Calculated properties

Within DFT (r2SCAN), Mg2Cd3ZnO6 [P2/m] (-1% uniaxial strain along [010]) is found to have a lattice constant a of 5.612 Å, a b lattice parameter of 3.155 Å, a unit-cell edge length c of 8.032 Å, a mass per unit volume of 6.389 g/cm^3, an average nearest-neighbor distance of 2.102 Å and a shortest O–neighbor distance in the first coordination shell of 1.916 Å.
Within hybrid DFT (HSE06), Cr2CaSrO8 [I-4m2] is found to have a lattice constant a of 7.423 Å, a unit-cell edge length c of 6.385 Å, a mass per unit volume of 3.395 g/cm^3 and an average nearest-neighbor distance of 1.771 Å.
Within DFT (r2SCAN), Ga3InN2As2 [Cm] (at 3 GPa) is found to have a lattice constant a of 13.05 Å, a b lattice parameter of 3.724 Å, a unit-cell edge length c of 6.280 Å, a mass per unit volume of 6.064 g/cm^3, an average nearest-neighbor distance of 2.102 Å and a mean distance between the Ga site and its first-shell neighbors of 2.073 Å.
Within DFT (PBEsol), CrCo2 [Cm] (at 8 GPa) is found to have a lattice constant a of 8.892 Å, a b lattice parameter of 2.424 Å, a unit-cell edge length c of 5.748 Å, a mass per unit volume of 9.398 g/cm^3, an average nearest-neighbor distance of 2.397 Å and a shortest Cr–neighbor distance in the first coordination shell of 2.390 Å.
Within hybrid DFT (HSE06), Cd2SrF6 [C2/m] is found to have a lattice constant a of 11.57 Å, a b lattice parameter of 4.209 Å, a unit-cell edge length c of 7.630 Å, a mass per unit volume of 4.467 g/cm^3, an average nearest-neighbor distance of 2.230 Å and a lattice angle β of the conventional cell of 121.4 deg.
Within HSE06+D3, C22H12S4 [P-1] (at 3 GPa) is found to have a lattice constant a of 5.680 Å, a b lattice parameter of 7.324 Å, a unit-cell edge length c of 17.77 Å, a mass per unit volume of 1.840 g/cm^3, an average nearest-neighbor distance of 1.227 Å and a shortest S–neighbor distance in the first coordination shell of 1.721 Å. Experimentally, C22H12S4 (P-1) has a = 5.929, b = 7.85, c = 18.07 Å (single crystal, 93.2 K, single-crystal X-ray diffraction, on the paper's own axes).
Pt7Ni [Fm-3m] (-1% uniaxial strain along [111]) was studied in DFT (PBEsol), where its lattice constant a equals 7.746 Å, its mass per unit volume equals 20.36 g/cm^3, its average nearest-neighbor distance equals 2.726 Å, its shortest Pt–neighbor distance in the first coordination shell equals 2.726 Å, its first-shell Pt bond distance (max.) equals 2.751 Å and its average strain perpendicular to the loading direction equals 0.356 %.
GaFe3 [Immm] was studied in DFT (PBEsol), where its lattice constant a equals 3.049 Å, its b lattice parameter equals 3.959 Å, its unit-cell edge length c equals 7.802 Å, its mass per unit volume equals 8.366 g/cm^3 and its average nearest-neighbor distance equals 2.451 Å.
Cd4Pb6Se4TeS5 [Pm] (-1.5% uniaxial strain along [100]) was studied in hybrid DFT (HSE06), where its lattice constant a equals 7.193 Å, its b lattice parameter equals 4.183 Å, its unit-cell edge length c equals 17.28 Å, its mass per unit volume equals 7.409 g/cm^3, its average nearest-neighbor distance equals 2.877 Å and its shortest Cd–neighbor distance in the first coordination shell equals 2.664 Å.
VPtS3Se [P3m1] (spins ferromagnetic) was studied in r2SCAN+D3(BJ), where its lattice constant a equals 3.456 Å, its unit-cell edge length c equals 11.11 Å, its mass per unit volume equals 6.088 g/cm^3 and its average nearest-neighbor distance equals 2.398 Å.
A15 PtNb3 [Pm-3n] was studied in DFT (r2SCAN), where its lattice constant a equals 5.169 Å, its mass per unit volume equals 11.40 g/cm^3 and its average nearest-neighbor distance equals 2.661 Å. Experiment gives it a = 5.155 Å (A15) and a density of 11.5 g/cm³.
Within DFT (r2SCAN), tantalum heminitride [P-31m] (+2.4% uniaxial strain along [1-100]) is found to have a lattice constant a of 5.377 Å, a unit-cell edge length c of 4.901 Å, a mass per unit volume of 15.50 g/cm^3, an average nearest-neighbor distance of 2.139 Å, a shortest Ta–neighbor distance in the first coordination shell of 2.120 Å and a first-shell Ta bond distance (max.) of 2.185 Å. As measured, unstrained Ta2N (hexagonal, P63/mmc) has a density of 15600 kg/m³. As measured, unstrained Ta2N (β, P-31m) has a = 5.285, c = 4.919 Å.
Within DFT (r2SCAN), Al3Co [P63/mmc] (+0.75% uniaxial strain along [0001]) is found to have a lattice constant a of 4.112 Å, a unit-cell edge length c of 7.557 Å, a mass per unit volume of 4.197 g/cm^3, an average nearest-neighbor distance of 2.425 Å, a shortest Al–neighbor distance in the first coordination shell of 2.374 Å and a first-shell Al bond distance (max.) of 2.708 Å.
Ga4AgCuAs2Te4 [C222] (at 8 GPa) was studied in hybrid DFT (HSE06), where its lattice constant a equals 5.700 Å, its b lattice parameter equals 17.77 Å, its unit-cell edge length c equals 5.704 Å, its mass per unit volume equals 6.383 g/cm^3, its average nearest-neighbor distance equals 2.457 Å and its shortest Ga–neighbor distance in the first coordination shell equals 2.404 Å.
ScHf3C2Te2 [P3m1] was studied in DFT (r2SCAN), where its lattice constant a equals 3.524 Å, its unit-cell edge length c equals 13.14 Å, its mass per unit volume equals 10.10 g/cm^3 and its average nearest-neighbor distance equals 2.483 Å.
CuPt4Ni3 [P4/mmm] (at 10 GPa) was studied in DFT (PBEsol), where its lattice constant a equals 2.667 Å, its unit-cell edge length c equals 14.03 Å, its mass per unit volume equals 16.97 g/cm^3, its average nearest-neighbor distance equals 2.569 Å, its shortest Ni–neighbor distance in the first coordination shell equals 2.560 Å and its first-shell Ni bond distance (max.) equals 2.667 Å.